Simulation summary

Q: What does PBE+D3(BJ) give for a neutral S vacancy (next to 2 Pt and 1 Sn) in SnPtS4 [P2/m] (under -2.25% of biaxial strain in the (001) plane ({10-10} on the underlying hexagonal axes), 24-atom cell)?
A: The mean outward shift of the defect site's first shell of neighbours is 0.053 Å and the largest shift of a host atom is 0.219 Å.

Q: What does optB88-vdW give for AlGa₂In₃P₆ [Pm] (remark: doubtful: it includes the strain energy of another functional's geometry)?
A: The energy of mixing from Ga5AlP6 and In5AlP6 in the Pm structure is 14.51 meV/atom.

Q: What does PET-MAD-S 1.6+D3(BJ) (machine-learned potential) give for Pb on the In site (Pb_In) in InGaAsBi [R3m] (1/7 substitution)?
A: The substitution energy is 1.02 eV.

Task: estimate the DFT (PBEsol) result for a neutral Pt vacancy (site 3 of 3) in Pt3NiSi4 [Pm] (32-atom cell).
Answer: density of states within about 0.4 eV of the Fermi level 0.273 states/eV per atom

Q: What does DFT-LDA give for the (111) surface of Al3Co [Pm-3m] (8.6 Å film)?
A: The surface energy is 1.01 J/m².

Q: What does DFT-LDA give for a neutral Sn-on-Ge antisite (Sn_Ge) in GeSi₂C₂Sn [Cm] (supercell of 36 atoms)?
A: The density of states within about 0.4 eV of the Fermi level is 0.108 states/eV per atom.

Q: What does DFT (PBEsol) give for the (010) face of InCa₂ [Pnma] (8.0 Å thick film)?
A: The surface energy is 0.73 J/m².

Q: What does DFT (PBEsol) give for the (100) face of Pb₇La₃ [Cmmm] (9.5 Å thick film)?
A: The surface energy is 0.76 J/m².

As measured, AgCa (Cmcm) has a volume of 27.22 Å³/atom (diffraction).
Q: What does r2SCAN meta-GGA give for AgCa [Cmcm]?
A: The volume is 26.9 Å³ per atom.

Q: What does PBE0@PBE give for the (001) face of ordered Hf₀.₅Zr₀.₅O₂ [P2₁/c] (10.8 Å thick film)?
A: The theoretical band gap is 6.08 eV.

Q: What does DFT (PBE) give for the (001) face of Na₃AsS₄ [P-42₁c] (14.4 Å thick film)?
A: The mean distance to the nearest neighbour is 2.457 Å, the distance between the film's outermost nuclei is 13.50 Å and the shortest distance between two atoms is 2.192 Å.

Q: What does DFT (PBEsol) give for ordered Hf₁.₅Ti₁.₅N₂ [R32]?
A: The density of states within about 0.4 eV of the Fermi level is 0.475 states/eV per atom.

Task: estimate the MACE-MPA-0 (machine-learned potential) result for the (10-10) surface of MgScPtSi [P63mc] (11.2 Å film).
Answer: surface energy 1.24 J/m²

Q: What does DFT (PBE) give for the (010) face of M-TaYO₄ [C2/c] (16.6 Å thick film)?
A: The ionization potential is 7.09 eV.

Task: estimate the r2SCAN meta-GGA result for NiPdGe₂ [Pmn2₁].
Answer: energy of formation -0.30 eV per atom

Q: What does r2SCAN meta-GGA give for N on the O site (N_O) (next to 3 In and 1 Zn) in In₄ZnCdO₈ [F-43m] (doped with 12.5% nitrogen)?
A: The theoretical widest gap near the Fermi level is 0.657 eV and the theoretical gap between filled and empty levels is 0.000 eV.